Calculated properties

[r2SCAN] ZnZrSn₅O₁₃(601) (space group C2/m): specific surface energy = 1.4 J m-2
[r2SCAN] CsTa₂Se₄ (space group P6̄m2): heat of formation = -1.1 eV atom⁻¹
[the study of a defect (r2SCAN, against HSE06's band edges)] rock-salt SrPo, H interstitial (Hᵢ): formation energy of the defect with the Fermi level at mid-gap, under growth conditions that favour it = 1.97 eV
[r2SCAN] TiNiCuSn (space group F4̄3m): atomic volume = 14 Å3/atom
[r2SCAN+U] PbCo₇F₁₆ (space group C2): mass density = 5.51 g/cm^3, decomposition energy (negative if stable) = 67 meV per atom
[r2SCAN+rVV10] LuCdAsSe (space group P3m1): net magnetic moment μ = 0.0 Bohr magnetons per atom
[r2SCAN] PtSnTe (space group Pca21): heat of formation = -0.6 eV atom⁻¹
[r2SCAN] orthorhombic BiB₃O₆: heat of formation = -2.3 eV atom⁻¹
[r2SCAN] LaRhAl₂ (space group Cmcm): heat of formation = -0.8 eV atom⁻¹
[r2SCAN+rVV10] Bi₂MgO₆ (space group P3̄1m): mass density = 7.82 g/cm^3, decomposition energy (negative if stable) = 118 meV per atom, energy of cohesion = 4.02 eV atom⁻¹
[r2SCAN] CoRuAs (space group P6̄2m): net magnetic moment μ = 0.6 Bohr magnetons per atom
[r2SCAN] Lu₅Pd₂Cu(102) (space group I4/mcm): electron work function = 3.3 eV
[HSE06] Cu₂MgTiO₄ (space group C2/c): calculated band-gap energy = 2.7 eV
[HSE06 with spin-orbit coupling where it matters, at 300 K] CdBeSe₂ (space group Pna2₁): valence-band DOS effective mass m_d* from HSE06 = 0.67 m₀
[r2SCAN] Gd₃Ga₅O₁₂ garnet, neutral O vacancy (V_O), O-rich limit: defect formation enthalpy ΔH_f = 5.0 eV
[r2SCAN] CrO₂ (space group Pa3̄): bulk modulus B = 261 GPa; vs experiment: CrO2 (P42/mnm): bulk modulus 235 GPa (powder, high-pressure X-ray diffraction)
[r2SCAN] LaPtAuSn₂(103) (space group P2₁/m): specific surface energy = 1.0 J m-2
[HSE06] CuTaO₃ (space group R3̄c): calculated minimum direct band gap = 2.25 eV, calculated SOC-corrected band gap = 2.16 eV, mass density = 8.79 g/cm^3, decomposition energy (negative if stable) = 73 meV per atom; vs experiment: band gap 2.23 eV (powder, diffuse reflectance)
[HSE06] In8Ga7Al16IrO48 (space group P2): heat of formation = -2.3 eV atom⁻¹
[r2SCAN+rVV10] LiGaO₂(101) (space group Pnma): ionisation energy = 4.9 eV
[HSE06] Ra₃Ba₄O₂(O₂)₅ (space group I4/mmm): heat of formation = -2.0 eV atom⁻¹
[QSGW with the vertex] Ag₂HgSiS₄ (space group Pc): fundamental gap from vertex-corrected quasiparticle self-consistent GW = 2.36 eV, vertex-corrected QSGW direct band gap = 2.39 eV
[r2SCAN] PrPdGa₂ (space group Cmcm) (remark: 4f moments left out): net magnetic moment μ = 0.0 Bohr magnetons per atom
[r2SCAN+rVV10] Cs₅AuI₄ (space group C2/m): mass density = 5.03 g/cm^3, decomposition energy (negative if stable) = 13 meV per atom, energy of cohesion = 2.83 eV atom⁻¹